Q: What does r2SCAN meta-GGA give for B2 C1 Fe3 Sc6 Zn3 (C2/m)?
A: The E_f is -0.27 eV/atom.

Q: What does MACE-MPA-0 (machine-learned potential) give for a neutral Ru vacancy (4-fold site) in Nb3Ru5B2 (P4/mbm) (40-atom cell, from the pure elements)?
A: The defect formation enthalpy ΔH_f is 2.50 eV.

Q: What does rev-vdW-DF2 give for a Sn-on-Pt substitution in Pt2 Si1 (I4/mmm) (substituted fraction x = 1/16) (remark: doubtful: it includes the strain energy of another functional's geometry)?
A: The substitution energy E_sub is 2.93 eV.

Task: estimate the HSE06 hybrid DFT result for a N-on-O substitution in B2 Ba1 Be2 F2 O6 Zn1 (P-3) (5.56% N doping).
Answer: computed max. energy gap near E_F 3.195 eV, computed HOMO-LUMO energy gap ΔE_HL 3.037 eV, total magnetic moment per cell 1 μB and highest spin magnetic moment among all atomic sites 0.498 μB

Task: estimate the HSE03 result for Mn1 P1 S3 (C2/m).
Answer: computed max. energy gap near E_F 2.741 eV, computed HOMO-LUMO energy gap ΔE_HL 2.741 eV and highest spin magnetic moment among all atomic sites 4.454 μB
Experiment gives Mn1 P1 S3 (C2/m) a band gap of 3.0 eV and an ordered moment of 4.43 μB (for Mn, by neutron diffraction).

Q: What does optB88-vdW give for the (11-20) surface of CoPtNiSi3 (R3m) (7.4 Å film) (remark: doubtful: the cells may differ in a second way, such as a distortion that only some of them made, so their differences needn't come from the stated change)?
A: The density of states within about 0.2 eV of the Fermi energy is 0.530 states/eV per atom.

Q: What does HSE06 hybrid DFT give for a (010) surface slab of Ag1 Rh1 Sr4 (about 14 Å thick, orientation given in the ordered crystal's axes, with lanthanum in place of the outermost strontium)?
A: The work function φ is 2.85 eV.

Task: estimate the HSE06 hybrid DFT result for a neutral B monovacancy in Al2 As4 B1 Ga1 (Pmm2) (64 atoms per supercell).
Answer: computed max. energy gap near E_F 1.053 eV and computed HOMO-LUMO energy gap ΔE_HL 0.000 eV

Q: What does r²SCAN+D3(BJ) give for Sb substituting for Te in ZrOTe (P4/nmm) (1 in 8)?
A: The computed max. energy gap near E_F is 0.329 eV and the computed HOMO-LUMO energy gap ΔE_HL is 0.000 eV.

Q: What does vdW-DF2 give for a neutral Ti monovacancy in Co1 Ge2 Ti1 (P4/nmm) (32 atoms per supercell)?
A: The density of states within about 0.4 eV of the Fermi energy is 0.628 states/eV per atom.

Task: estimate the DFT-LDA result for the (11-20) surface of As1 Ga5 N1 P3 (R3m) (7.5 Å thick layer) (remark: doubtful: it includes the strain energy of another functional's geometry).
Answer: surface energy per unit area 0.71 J/m²

Q: What does GGA-PBEsol give for Cs2PdSb2 (Cmcm)?
A: The computed E_g^dir is 0.937 eV.

Task: estimate the PBEsol+DMFT result for the (11-20) surface of S1 V1 (P-6m2) (7.8 Å thick layer).
Answer: highest long-lived on-site d-electron moment in the paramagnetic (PM) phase 2.041 μB and largest instantaneous d-electron local moment 2.584 μB

Task: estimate the r²SCAN+rVV10 result for Cr1 Cs1 Te2 (R-3m).
Answer: computed max. energy gap near E_F 0.635 eV and computed HOMO-LUMO energy gap ΔE_HL 0.635 eV

Q: What does HSE12 give for Sb2 Ti6 V1 (P-62m)?
A: The density of states within about 0.4 eV of the Fermi energy is 0.596 states/eV per atom.

Q: What does evGW@r²SCAN give for neutral He in an interstitial position in Bi2 O2 Sr2 Te3 (C2/m) (27 atoms per supercell)?
A: The computed max. energy gap near E_F is 1.615 eV and the computed HOMO-LUMO energy gap ΔE_HL is 1.615 eV.